| Compound | Symmetry | System | Functional | Remark | Result | measured |
|---|---|---|---|---|---|---|
| MgZrCo2Ni2 | Imm2 | 1 + 1 superlattice | r2SCAN | doubtful | shear modulus (Hill average) 56.36 GPa; Young's modulus (Hill average) 150.1 GPa; highest zone-centre vibration of the computed cell 338.1 cm⁻¹; orbital moment of the most magnetic element 0.074 μB; Poisson's ratio (Hill average) 0.332; longitudinal speed of sound in a polycrystal 5.534 km/s | - |
| Br1 Cl1 I2 Ti1 | No. 65 | (2,2) superlattice | PET-OMat-S+D3(BJ) (machine-learned potential) | - | formation energy -1.3 eV per atom | - |
| Ag2 Lu1 Te4 Y1 | No. 164 | (1,1) superlattice | SCAN | - | hole mass (harmonic mean over directions) 0.233 m_e | - |
| Co1 Pt2 | No. 139 | - | RPA@PBEsol | doubtful: it includes the strain energy of another functional's geometry | formation energy -0.2 eV per atom | - |
| Ru3 Ti4 W1 | No. 123 | - | HSE06 | - | volume 15 Å³ per atom | - |
| zinc-blende HgSe | F-43m | - | vdW-DF3-opt2 | - | shear modulus (Hill average) 11.94 GPa; Young's modulus (Hill average) 33.02 GPa; elastic constant C11 54.82 GPa; elastic constant C12 42.89 GPa; elastic constant C44 18.95 GPa; Poisson's ratio (Hill average) 0.383 | shear modulus = 14.8 GPa (isotropic average of measured elastic constants), C11 = 62.2 GPa (ultrasonic wave velocities), C12 = 43.1 GPa (at 300 K, by pulse-echo sound-velocity measurements), C44 = 22.7 GPa (ultrasonic wave velocities), Poisson's ratio = 0.361 (isotropic average of measured elastic constants) |
| ordered Ba$_{0.5}$Sr$_{0.5}$MgO$_{4}$ | No. 5 | (2,2) superlattice | MACE-MPA-0 (machine-learned potential) | - | formation energy -1.8 eV per atom | - |
| MnP-type nickel monosilicide | No. 62 | - | LAK | - | density of states within about 0.4 eV of the Fermi level 0.265 states/eV per atom | - |
| C3 Nb2 Ta2 | No. 166 | (2,2) superlattice | PBEsol | - | volume 12 Å³ per atom | - |
| Co1 In2 | No. 140 | - | PBEsol | - | elastic constant C33 75.94 GPa; elastic constant C44 44.12 GPa; highest zone-centre vibration of the computed cell 238.8 cm⁻¹; Poisson's ratio (Hill average) 0.159; longitudinal speed of sound in a polycrystal 3.632 km/s; transverse speed of sound in a polycrystal 2.314 km/s | - |
| ordered Ta$_{0.5}$Nb$_{0.5}$Co$_{3}$ | No. 123 | (1,1) superlattice | HSE06 | - | calculated band gap 0.0 eV | - |
| ordered Rb$_{0.5}$K$_{0.5}$NbO$_{3}$ | No. 38 | (1,1) superlattice | HSE06 | - | mean distance from Rb to its 12 nearest neighbours 2.888 Å | - |
| Cu5Au5Sn2 | P2 | 1 + 1 superlattice | SevenNet-0 (machine-learned potential) | - | formation energy 0.0 eV per atom | - |
| ordered Sn$_{0.5}$Si$_{0.5}$O$_{2}$ | No. 88 | - | r2SCAN | - | onset of strong absorption (10 per μm) 4.450 eV; reflectance at 589 nm 11.13 %; refractive index at 589 nm 2.002; extinction coefficient at 589 nm 0.000; refractive index at 193 nm 2.005; extinction coefficient at 193 nm 0.377 | - |
| B1 Cu1 Hg2 Se4 | No. 82 | - | PBEsol+D3(BJ) | - | calculated band gap 0.0 eV | - |
| ZrRu2SiGe | P4/mmm | 1 + 1 superlattice | PBEsol | - | volume 16 Å³ per atom | - |